- InAl2N3 (Cmc21, No. 36): hybrid DFT (HSE06) volume 11.8 Å³ per atom
- PbY2F8 (C2/m, No. 12): DFT (r2SCAN) volume 13.4 Å³ per atom
- HoTiO3Cl (C2/m, No. 12): r2SCAN+rVV10 volume 14.5 Å³ per atom
- VTe5 (Cmcm, No. 63): DFT (r2SCAN) volume 33.4 Å³ per atom
- LiBeSb (P63mc, No. 186): DFT (r2SCAN) volume 16.9 Å³ per atom; vs measured: volume 16.78 Å³/atom (diffraction)
- Rb2VOF5 (Imm2): r2SCAN+U volume 22.4 Å³ per atom
- chalcopyrite CuGaSe2 (I-42d): hybrid DFT (HSE06) volume 22.2 Å³ per atom; vs measured: volume 21.76 Å³/atom (293 K, diffraction)
- breyite (CaSiO3) (P-1): r2SCAN+rVV10 volume 12.3 Å³ per atom; vs measured: volume 13.36 Å³/atom (diffraction)
- Sr4H7 (P-43m, No. 215): DFT (r2SCAN) volume 18.4 Å³ per atom
- CaCu2Se2 (P-3m1, No. 164): DFT (r2SCAN) volume 19.5 Å³ per atom
- EuMo2Ge2N (P4/mmm): DFT (r2SCAN) volume 16.5 Å³ per atom
- Ba3Fe2O6 (Cmce, No. 64): r2SCAN+U volume 17.8 Å³ per atom
- AgSbTe (C2/m, No. 12): r2SCAN+rVV10 volume 28.0 Å³ per atom
- MgIn2Cl4 (Pbam, No. 55): DFT (r2SCAN) volume 27.1 Å³ per atom
- La3Ni2Ge2 (Immm, No. 71): DFT (r2SCAN) volume 23.7 Å³ per atom
- Zr2Fe3Ge (P63/mmc, No. 194): DFT (r2SCAN) volume 15.1 Å³ per atom